With HSE06, we obtain for TlCl [Cmcm] a calculated energy gap of 3.19 eV. Measurements on TlCl (CsCl structure, Pm-3m) find a band gap of 3.25 eV (4.2 K, indirect, X6+ to R6-).

Calculations on KBiF6 [R-3] with PBE0 yield an E_form of -2.27 eV atom⁻¹.

Calculations on ScOs2O6 [P42/mnm] with r2SCAN yield a density ρ of 8.61 g/cm³, a signed distance to the hull of all other phases (positive above) of -15 meV atom⁻¹, an atomisation energy per atom of 6.00 eV atom⁻¹ and an electronic density of states at the Fermi level N(E_F) of 0.23 per eV per atom.

Calculations on CsBiCl6 [C2/c] with PBE yield an average volume per atom of 35.4 Å³ per atom.

Calculations on Mg2ZnWO6 [R3] with r2SCANh yield an average volume per atom of 10.6 Å³ per atom.

Calculations on KTa(PO4)2 [P-3] with r2SCAN yield a rigidity modulus of 22 GPa and an E-modulus of 48 GPa.

Calculations on MoIrSi [Pnma] (no spin) with r2SCAN yield a rigidity modulus of 102 GPa and an E-modulus of 272 GPa.

Calculations on Cs2ScBr5 [P4/mmm] with r2SCAN+rVV10 yield a magnetization M of 0.00 μB per atom.

Calculations on LaZnH [P4/mmm] with r2SCAN yield an average volume per atom of 17.7 Å³ per atom.

Calculations on CoF4 [R-3] (element: Li) with r2SCAN+U yield a mean binding energy of lithium atoms occupying interstitial voids of 7.04 eV atom⁻¹, an average Li insertion potential vs. Li metal of 7.04 V, a volumetric swelling on lithium uptake of 1.7 %, a lithium uptake in atoms per formula unit of 0.33 and an energy above the convex hull of competing phases when fully loaded with lithium of 47 meV atom⁻¹.

With PBE, we obtain for SmBi2O4Cl [P4/mmm] an average volume per atom of 17.7 Å³ per atom. In the lab, it shows a volume of 16.90 Å³/atom (diffraction).

With r2SCAN, we obtain for Cs2Se [Pbca] an average volume per atom of 45.9 Å³ per atom.

With r2SCAN+rVV10, we obtain for ScAgGe [F-43m] an E_form of -0.41 eV atom⁻¹.

With r2SCAN+U, we obtain for LiMn2AsO6 [R3] an E_form of -1.77 eV atom⁻¹.

With a learned potential, on a structure that the potential relaxed and DFT didn't, we obtain for Ti2P3 [Pnma] a mean atomic volume of the structure optimised with a machine-learned potential and not with DFT of 14.93 Å³ per atom, an energy of formation ΔE_f from a machine-learned interatomic potential at the geometry optimized with that potential rather than DFT of -0.771 eV atom⁻¹ and a ΔE_MLIP vs. competing phases (MLIP-relaxed, not DFT-relaxed) of 225 meV atom⁻¹.

Calculations on CrS [I4/mmm] with r2SCAN+rVV10 yield an E_form of -0.64 eV atom⁻¹. As measured, CrS (phase not stated) has a formation enthalpy of -0.8069 eV/atom (298 K).

Calculations on Zr5Si3B [P63/mcm] with r2SCAN yield a density ρ of 5.80 g/cm³, a signed distance to the hull of all other phases (positive above) of 79 meV atom⁻¹, an atomisation energy per atom of 6.28 eV atom⁻¹ and an electronic density of states at the Fermi level N(E_F) of 0.61 per eV per atom.

Calculations on Cs4Na2TlP3 [Fmm2] with r2SCAN yield a density ρ of 3.92 g/cm³, a signed distance to the hull of all other phases (positive above) of 65 meV atom⁻¹ and an atomisation energy per atom of 2.09 eV atom⁻¹.

Calculations on BaAgSb2 [P4/nmm] with the learned potential PET-MAD, at its own relaxed structure and not DFT's yield a MLIP-relaxed volume of 30.54 Å³ per atom, a formation energy from a machine learning potential at its own optimized geometries of -0.647 eV atom⁻¹ and a formation energy with respect to competing phases, with relaxations and energies from the same ML interatomic potential of 62 meV atom⁻¹.

With r2SCAN, we obtain for LiV2Cl6 [Pnnm] an average volume per atom of 20.4 Å³ per atom.

With r2SCAN+U, we obtain for ZnMn2MoO6 [R3] an average volume per atom of 11.2 Å³ per atom.

With r2SCAN+rVV10, we obtain for Cs2AuICl6 [P21/c] an average volume per atom of 33.8 Å³ per atom.

Calculations on Ba2Bi2O2Se3 [C2/m] with r2SCAN+rVV10 yield an average volume per atom of 26.3 Å³ per atom. Experiment gives Ba2Bi2O2Se3 (P21/c) a volume of 26.45 Å³/atom (295 K, diffraction).

Calculations on spinel CoV2O4 with r2SCAN yield a density ρ of 5.14 g/cm³, a signed distance to the hull of all other phases (positive above) of 14 meV atom⁻¹, an atomisation energy per atom of 5.89 eV atom⁻¹ and an electronic density of states at the Fermi level N(E_F) of 0.57 per eV per atom. Experimentally, it has a density of 4.95 g/cm³.

Calculations on TaMo2B4 [Immm] with r2SCAN yield a magnetization M of 0.00 μB per atom.

Calculations on ScSbO3 [P6_3mc] with r2SCAN+D4 yield a magnetization M of 0.00 μB per atom.

With r2SCAN+rVV10, we obtain for Nb5Se2 [I4/mmm] an E_form of -0.53 eV atom⁻¹.

Calculations on Li7Fe9O16 [P222] with r2SCAN+U yield a maximum atomic magnetic moment μ_max of 3.95 μB, a saturation magnetisation μ_0M_s of 0.12 T and a ferromagnetic stabilization energy relative to the lowest competing magnetic order of -132 meV per magnetic atom.

Calculations on CaCu2Ge2 [I4/mmm] with r2SCAN+rVV10 yield an average volume per atom of 17.0 Å³ per atom.

Calculations on Cs2Mn4SnTe3 [Amm2] with r2SCAN yield an average volume per atom of 32.7 Å³ per atom.

Calculations on MoBeB [I41md] with r2SCAN yield a density ρ of 6.90 g/cm³, a signed distance to the hull of all other phases (positive above) of 38 meV atom⁻¹, an atomisation energy per atom of 5.58 eV atom⁻¹ and an electronic density of states at the Fermi level N(E_F) of 0.37 per eV per atom.

With HSE06, we obtain for chalcopyrite CuGaSe2 a magnetization M of 0.00 μB per atom.